Calculated properties

In the lab, BaMg2Si2 (I4/mmm) shows a volume of 23.98 Å³/atom (diffraction). SCAN+rVV10 predicts that BaMg2Si2 in I4/mmm has a volume of 23.5 A^3/atom.
PET-OMAD-S (machine-learned potential) gives SbP3 in R3 a volume of 21.3 A^3/atom.
r2SCAN predicts that TaSi in P-6m2 has a density of states N(E) averaged over approximately EF ± 0.2 eV of 0.380 states/eV per atom, an average vF of 6.954 10⁵ m/s, an orientationally averaged unscreened plasma frequency of 5.985 eV, an ωp (basal plane) of 6.144 eV, an unscreened plasma frequency along c of 5.653 eV and an orientation-averaged ρλ product of 11.29 10⁻¹⁶ Ω m².
PBEsol predicts that FeNi3 in P4/mmm (remark: not the ground state) has a ρ of 9.093 g/cm³, an average nearest-neighbor distance ⟨dNN⟩ of 2.463 angstrom, a lattice constant a of 3.489 angstrom, a lattice constant c of 6.959 angstrom and a mean bond length between the Ni site and its 12 nearest neighbours of 2.465 angstrom.
PBEsol gives Na2Pb2S3 in C2/m a static dielectric constant ε0 of 39.7.
PET-MAD-S 1.6+D3(BJ) (machine-learned potential) predicts that Cs2RbTlF4 in P2/m has a B0 of 30 GPa.
r2SCAN gives MoRh in P4/mmm a density of states N(E) averaged over approximately EF ± 0.2 eV of 0.490 states/eV per atom, an average vF of 7.584 10⁵ m/s, a G_VRH of 154.0 GPa, an E_Hill of 392.6 GPa, an E − E(Pmma) of 6.68 meV per atom and a Poisson's ratio (Hill) of 0.275.
HISS gives ordered Sn0.25Ge0.625Si0.125 in P3m1 a volume of 24.9 A^3/atom.
In the lab, unstrained ZnO (phase not stated) shows a band gap of 3.2 eV (probably optical gap). QSGW predicts that rock-salt ZnO (+1.5% [001] uniaxial strain) (remark: doubtful: the differences between the cells may be largely numerical noise or rounding) has a calculated bandgap of 3.67 eV.
PET-OMat-S (machine-learned potential) predicts that CdPtSn2O6 in Cmmm (remark: without LO-TO splitting) has a highest Γ-point phonon frequency of 676 cm^-1.
Experimentally, LiCu3TiSe4 (P-43m) has a = 5.712 Å (single crystal, 293 K, single-crystal X-ray diffraction). HSE06 predicts that LiCu3TiSe4 in P-43m has a ρ of 4.897 g/cm³, an average nearest-neighbor distance ⟨dNN⟩ of 2.437 angstrom, a lattice constant a of 5.752 angstrom and a mean bond length between the Se site and its 5 nearest neighbours of 2.472 angstrom.
PBE0 predicts that Sn2Sb2STe4 in P-3m1 has a calculated Eg^dir of 0.979 eV.